* Ti2TaOs (P4/mmm): MACE-MPA-0 (machine-learned potential) volume 16.1 Å³ per atom
* KAlSe2 (I-42d), at 8 GPa: DFT (LDA) volume 21.9 Å³ per atom
* In3GaS4 (indium gallium sulfide) (Cm, no. 8), +2% biaxial strain in the (100) plane: PET-OMat-S+D3(BJ) (machine-learned potential) volume 25.7 Å³ per atom
* Sn3Ge (tin germanide) (I-42d, no. 122): rVV10 volume 27.4 Å³ per atom
* C5H3I2N (Fmm2, no. 42), at 2 GPa: PBEsol+D3(BJ) volume 13.2 Å³ per atom [experiment: C5H3I2N (Fmm2) at ambient pressure: volume = 16.30 Å³/atom (148 K, diffraction)]
* Ba2C3 (barium carbide) (Pnnm, no. 58): DFT-HSE06 volume 23.2 Å³ per atom
* MnFe5Al4 (P4/mmm): MACE-MPA-0 (machine-learned potential) volume 11.5 Å³ per atom
* B2 ruthenium aluminide: DFT (LDA) volume 12.9 Å³ per atom [experiment: volume = 13.39 Å³/atom (diffraction)]
* HfSn4S4Se6 (P3m1, no. 156): r2SCAN+D3(BJ) volume 24.8 Å³ per atom
* VSiP (P4/nmm): SevenNet-l3i5 (machine-learned potential) volume 13.7 Å³ per atom
* Pd3Ga (P63/mmc): OFR2 volume 14.4 Å³ per atom
* intermetallic V3Ta2Al (P4/mmm, no. 123): PET-OMat-S (machine-learned potential) volume 15.5 Å³ per atom
* Y4In2O (yttrium indium oxide) (P21/m, no. 11), -2% biaxial strain in the (001) plane: MACE-MPA-0 (machine-learned potential) volume 25.7 Å³ per atom
* intermetallic Ta5VPd2 (P-4m2, no. 115): DFT-PBEsol volume 16.4 Å³ per atom
* Mg2ZnHgSSe3 (Pm, no. 6), at 4 GPa: DFT-HSE06 volume 23.7 Å³ per atom
* La6Bi3PS2 (C2/m): PET-MAD-S 1.6 (machine-learned potential) volume 31.1 Å³ per atom